We ran PET-OMAD-S (machine-learned potential) on Nb4V2CuAu3 in Amm2 and found that its volume per atom is 15.9 Å3/atom.
We ran vdW-DF-cx on 3R-tantalum diselenide in #160 (at a pressure of 6 GPa) and found that its volume per atom is 19.8 Å3/atom. Measurements on TaSe2 (P63/mmc) at ambient pressure find a volume of 21.75 Å³/atom (diffraction).
We ran OFR2 on ordered Hf$_{0.5}$Zr$_{2.5}$Rh$_2$Cu in #107 and found that its volume per atom is 17.2 Å3/atom.
We ran r2SCAN on Ti$_4$C$_3$O in #65 and found that its volume per atom is 10.0 Å3/atom.
We ran HISS+SOC on Al$_4$RuTi in #65 and found that its volume per atom is 18.0 Å3/atom.
When tin diselenide (SnSe$_2$) in #122 is calculated with vdW-DF2 (remark: doubtful: it relaxed to a cell whose proportions differ from the given one's by over 8%), the volume per atom is 35.3 Å3/atom. In experiments on SnSe2 (P-3m1), the volume is 25.74 Å³/atom (diffraction).
We ran PBEsol0+SOC on ordered In$_{0.6}$Ga$_{0.4}$P$_{0.6}$Sb$_{0.4}$ in #160 (uniaxial strain ε = +2% along [1$\bar{1}$00]) and found that its volume per atom is 26.4 Å3/atom.
When fluorite calcium fluoride is calculated with HSE06, the volume per atom is 13.7 Å3/atom. In the lab, it shows a volume of 13.59 Å³/atom (diffraction).
When Ta2CuCS2 in P3m1 is calculated with PBEsol, the volume per atom is 14.2 Å3/atom.
When PbSiGe2 in C2/m is calculated with r2SCAN, the volume per atom is 26.1 Å3/atom.
We ran PBEsol on SnAl$_5$ in #65 and found that its volume per atom is 18.0 Å3/atom.
When Al$_6$Zr$_2$Sc in #191 is calculated with r2SCAN, the volume per atom is 18.0 Å3/atom.
We ran r2SCAN on Pb2Sn2SeTe3 in R3m and found that its volume per atom is 32.4 Å3/atom.
We ran TM on ZnRhHf$_4$ in #123 and found that its volume per atom is 18.7 Å3/atom.
When AlLu in #221 (uniaxial strain ε = -1.6% along [001]) is calculated with HSE06, the volume per atom is 21.7 Å3/atom.
We ran BEEF-vdW on Al$_4$Ag in #166 and found that its volume per atom is 16.7 Å3/atom.
When β-gallium oxide in #12 (-3% (001) biaxial strain) is calculated with GFN1-xTB (tight binding), the volume per atom is 10.7 Å3/atom. As measured, unstrained Ga2O3 (C2/m) has a volume of 10.44 Å³/atom (273 K, diffraction).
When ordered YCuGe$_{0.5}$Sn$_{0.5}$ in #156 is calculated with PBEsol, the volume per atom is 19.5 Å3/atom.
When PtFeP in #129 is calculated with PBEsol, the volume per atom is 12.5 Å3/atom.
When As$_2$OS$_2$ in #36 is calculated with BEEF-vdW (remark: doubtful: it relaxed to a cell whose proportions differ from the given one's by over 8%), the volume per atom is 22.6 Å3/atom.
We ran r2SCAN on Ba3HgN2O in P4/mmm and found that its volume per atom is 23.1 Å3/atom.
We ran PBEsol on Ti$_2$Nb$_3$HfN$_6$ in #156 and found that its volume per atom is 10.2 Å3/atom.
We ran PET-OMat-S (machine-learned potential) on yttrium dialuminide (YAl$_2$) in #194 and found that its volume per atom is 20.4 Å3/atom.
When TaRuCo in P63/mmc (-1.5% uniaxial strain along [0001]) is calculated with HSE06, the volume per atom is 13.3 Å3/atom.
We ran PBEsol on RbKTl2Au4Te4 in C2/m and found that its volume per atom is 30.2 Å3/atom.
We ran SOGGA11 on AuBa4CuMg2Sn4 in Imm2, orthorhombic and found that its volume per atom is 36.1 Å3/atom.
When Rb$_5$H$_4$Cl in #71 is calculated with r2SCAN, the volume per atom is 29.5 Å3/atom.
We ran LDA on Co2Al2Si in P-3m1 (-2% uniaxial strain along [0001]) and found that its volume per atom is 12.2 Å3/atom.
When cesium hydrosulfide (CsHS) in #11 (-0.5% (010) biaxial strain) is calculated with r2SCAN, the volume per atom is 31.0 Å3/atom.
We ran PET-OMAD-S (machine-learned potential) on ordered AlP$_{0.5}$As$_{0.5}$ in #156 (-1.2% (0001) biaxial strain) and found that its volume per atom is 21.3 Å3/atom.
When ordered K$_3$Au$_2$Br$_{0.5}$Cl$_{0.5}$ in #139 is calculated with PBEsol+D3, the volume per atom is 26.5 Å3/atom.
When In$_3$ZnBa in #107 is calculated with r2SCAN, the volume per atom is 27.4 Å3/atom.